DFT results

r²SCAN gives Er2GeO5 in P2_1/c, No. 14 a lattice thermal conductivity along a at 300 K by the Boltzmann equation in r2SCAN of 3.03 W/(m K), a lattice thermal conductivity along b at 300 K by the Boltzmann equation in r2SCAN of 4.54 W/(m K), a lattice thermal conductivity along c at 300 K by the Boltzmann equation in r2SCAN of 3.95 W/(m K), a free path beyond which half of the heat is carried at 300 K by the Boltzmann equation in r2SCAN of 52.9 nm, a mean lattice thermal conductivity with one isotope of each element at 300 K by the Boltzmann equation in r2SCAN of 3.85 W/(m K) and a share of the heat-carrying phonons' scattering that is by four-phonon collisions at 300 K by the Boltzmann equation in r2SCAN of 7.3 %.
anisotropic Eliashberg theory in r2SCAN predicts that Zr4C2O in C2/m, No. 12 has a superconducting temperature by anisotropic Eliashberg theory in r2SCAN of 0.2 K.
HSE gives BaMg2Bi2 in P-3m1, No. 164 a highest vibration at Γ, without the longitudinal shift, in HSE06 of 229 cm⁻¹, a scattering efficiency of the strongest Raman line above 50 cm⁻¹ in HSE06 of 1840.4 10⁻⁹ per cm and steradian, a scattering efficiency of all the Raman lines above 50 cm⁻¹, longitudinal ones aside, in HSE06 of 4568.8 10⁻⁹ per cm and steradian and a share of the strongest Raman line in the spectrum's area, in HSE06 of 40 %.
r²SCAN predicts that the (10-2) Zr6Co2N surface in P2_1/c, No. 14 (no spin) has a work function of 3.5 eV.
ensemble Monte Carlo (on r2SCAN's valleys corrected by HSE06, with an input set by hand) predicts that kesterite Ag2ZnGeS4 in I-4, No. 82 (bands: hse06, direction: fastest, kelvin: 300, field: 100, length: 50, height: 0.28) (remark: with an input chosen by hand) has a maximum drift velocity of electrons of 1.29 10⁷ cm/s, a field at which electrons reach 90% of their maximum velocity of 28 kV/cm, a field at the electrons' peak velocity of 40 kV/cm, a fall of the electrons' velocity between the field of its maximum and twice that field of 28 %, a drift velocity of electrons at 100 kV/cm of 0.78 10⁷ cm/s and a mean energy of electrons at 100 kV/cm of 0.269 eV.
r2SCAN+rVV10 gives Sr8Bi5I in I-4, No. 82 a bulk modulus of 31 GPa.
phonons alone in r2SCAN, at 300 K predicts that Y3InN in Pm-3m, No. 221 has a mean free path of electrons at 300 K in r2SCAN, with any correction for spin-orbit coupling of 9.8 nm and a phonon-limited resistivity at 300 K of 24.85 μΩ cm.
r²SCAN predicts that Sc6OsSb2 in P-62m, No. 189 has a bulk modulus of 83 GPa.
r²SCAN predicts that Tl2HfTe3 in P21/m has a net magnetic moment of 0.0 μB/atom.
r²SCAN gives Ti5Re4Al in P4/m, No. 83 a theoretical band gap of 0.0 eV.
r2SCAN+rVV10 gives the (10-1) Mn3Pd7 surface in C2/m, No. 12 a surface energy of 2.1 J/m2.
r²SCAN gives the (111) Sc3ZnO surface in Pm-3m, No. 221 a work function of 4.1 eV.
DD-r2SCANH with spin-orbit coupling gives In2HfO5 in Pnma a theoretical band gap of 4.0 eV.
r²SCAN predicts that the (20-3) Sc2Zr3N4 surface in C2/m, No. 12 has a surface energy of 1.6 J/m2.
r2SCAN, quasi-harmonic to first order gives Cr3Si-type Mo3Os a mean linear thermal expansion at 300 K by r2SCAN of 6.5 10⁻⁶/K, a mean linear thermal expansion from 300 to 1000 K by r2SCAN of 6.9 10⁻⁶/K, a mean Grüneisen parameter at 300 K by r2SCAN of 2.25 and a thermal pressure coefficient at 300 K by r2SCAN of 5.90 MPa/K.
r²SCAN predicts that pyrochlore Y2Mn2O7 (remark: the magnetic order is undecided) has a largest atomic moment of 2.59 μB, a magnetisation of 0.58 T and a lead of parallel spins over the best other order of 1 meV per magnetic atom. Measurements on Y2Mn2O7 (Fd-3m) find a saturation moment per atom of 0.4818 μB (powder, 5 K, magnetization versus field).
r²SCAN gives CuBe2GaTe4 in I-4, No. 82 a bulk modulus of 57 GPa.
rev-vdW-DF2 predicts that Hf2BN in Cmcm, No. 63 has a density of 12.91 g/cm³, an energy above competing phases of 48 meV/atom and a states at Fermi level of 0.26 per eV per atom.
AMSET without the carriers' screening of phonons (r2SCAN's bands fitted to HSE06's, with spin-orbit coupling) predicts that chalcopyrite MgGeP2 has a share of polar phonons in the pure crystal's scattering of electrons at 600 K of 94 %, a ratio of the best axis's peak power factor with electrons at 600 K by AMSET to the worst axis's at that doping of 1.4, a peak power factor with electrons at 600 K by AMSET along the best axis of 36.1 μW/(cm K²), a conductivity with 10¹⁹ electrons per cm³ at 600 K by AMSET of 99 S/cm and a mobility with 10¹⁹ electrons per cm³ at 600 K by AMSET of 62 cm²/(V s).
r²SCAN gives Sc3TaRu4 in I4/mmm, No. 139 a volume of 16 Å³/atom.
HSE06+D3 gives Sm2S3 in Pnma, No. 62 (remark: 4f levels left out) a theoretical least direct gap of 1.36 eV. In the lab, Sm2S3 (Pnma) shows a band gap of 1.71 eV (orthorhombic).
r2SCAN+rVV10 gives In in Fm-3m a volume of 26 Å³/atom. As measured, In (I4/mmm) has a volume of 26.02 Å³/atom (diffraction).
r²SCAN gives CaCu10Zn2 in Fmmm, No. 69 a bulk modulus of 117 GPa.
HSE06+D3 gives Li2(OH)I in Pnma, No. 62 a theoretical least direct gap of 5.73 eV, a density of 2.98 g/cm³ and an energy above competing phases of 8 meV/atom.